Hf3ZrTi2C3N3 [P31m, #157]; rev-vdW-DF2 (remark: doubtful: it includes the strain energy of another functional's geometry); heat of formation: -1.4 eV atom⁻¹
KSn2AsBr2 [P-6m2, #187]; PET-OMAD-S (machine-learned potential) (remark: without LO-TO splitting); maximum zone-center phonon frequency (no LO-TO splitting): 163 cm⁻¹
WMoN2 [P63/mmc], Cl substituting for N, 1 in 16; PBE; substitutional energy: 4.8 eV
dolomite-type BaB2TiO6 [R-3]; PBE; a: 5.072 Å; c-axis length: 16.83 Å; calculated density: 4.023 g/cm^3; average nearest-neighbor distance: 1.584 Å; mean bond length at the B site for 3-fold coordination: 1.382 Å; vs lab value: a = 5.021, c = 16.384 Å (diffraction)
Mg6TeSeO12 [R-3, #148]; r2SCAN+rVV10; excess enthalpy over a mechanical mixture of R-3 Mg3TeO6 and R-3 Mg3SeO6: 9.807 meV/atom
ordered TiTa0.5Nb0.5Si4 [C222, #21]; PBE (remark: doubtful: it includes the strain energy of another functional's geometry); excess enthalpy over a mechanical mixture of F222 TiNbSi4 and F222 TiTaSi4: -0.050 meV/atom
PdNiSi2 [Pmn21]; PBEsol; heat of formation: -0.5 eV atom⁻¹
α-magnesium metal(0001) surface, 10.3 Å thick; LDA (remark: doubtful: it includes the strain energy of another functional's geometry); surface energy γ: 0.6 J/m^2; vs lab value: Mg (P63/mmc): mean surface energy = 0.79 J/m²
CuPt-ordered InGaSb2 [R3m], (11-20) surface, 6.8 Å film; PBE; surface energy γ: 0.4 J/m^2
monoclinic arsenic(III) selenide, nanosheet, 1 layer thick; PBE+D3(BJ); EA: 3.8 eV
ordered Si0.5Ge0.5 [R-3m, #166]; r2SCAN; a: 3.925 Å; c-axis length: 19.24 Å
Y3InN4 [R-3m], Cd substituting for Y (site 1 of 2), 1 in 12; MACE-MPA-0+D3(BJ) (machine-learned potential); substitutional energy: 4.7 eV
Hf2Ti4C3N3 [Cm, #8], neutral Hf vacancy (next to 2 C and 4 N), 36-atom supercell; PBEsol; D(E) averaged from about 0.4 eV below to about 0.4 eV above EF: 0.240 states/eV per atom
ordered Mg0.4Cd0.4Hg0.2S0.2Se0.8 [Pm, #6]; r2SCAN (remark: doubtful: it includes the strain energy of another functional's geometry); excess enthalpy over a mechanical mixture of R3m Cd4HgSSe4 and R3m Mg4HgSSe4: 0.311 meV/atom
ordered WSe0.5Te1.5 [C2/m, #12], nanosheet, 1 layer thick; rev-vdW-DF2 (remark: doubtful); E_vac − E_VBM: 5.1 eV
Nb2AlC MAX phase(10-10) surface, 13.5 Å thick; PBEsol; D(E) averaged from about 0.2 eV below to about 0.2 eV above EF: 0.538 states/eV per atom
B1 scandium monoselenide(001) surface, 13.5 Å thick; PBEsol; electron work function: 3.2 eV
MgNi2Ga(110) surface [Fm-3m, #225], 8.3 Å thick; PBEsol; electron work function: 4.3 eV
pyrite-type palladium diarsenide, Se substitutional on As, 1/16 substitution; r2SCAN; D(E) averaged from about 0.4 eV below to about 0.4 eV above EF: 0.231 states/eV per atom
alumotantite (aluminium tantalate), (010) surface plane, 11.3 Å thick; PBE (remark: doubtful: it includes the strain energy of another functional's geometry); surface energy γ: 1.2 J/m^2
ordered Sn0.5Si0.5O2(100) surface [I-4, #82], 5.3 Å thick; PET-MAD-S 1.6 (machine-learned potential); surface energy γ: 0.6 J/m^2
CoAgAl2 [P4/mmm, #123], neutral antisite Co on the Ag sublattice, 32-atom supercell, -2.4% in-plane biaxial strain, (001)-oriented in the ordered crystal's frame; revPBE; D(E) averaged from about 0.4 eV below to about 0.4 eV above EF: 0.451 states/eV per atom; spin polarization ratio near the Fermi energy: 7.01 %; maximum site-projected spin moment: 0.486 μB
Hg2GeO4 [Fddd, #70], nanosheet, 1 layer thick; HSE06@PBE; calculated minimum direct band gap: 4.348 eV
TaSiC2 [P3m1, #156]; PBEsol; D(E) averaged from about 0.4 eV below to about 0.4 eV above EF: 0.407 states/eV per atom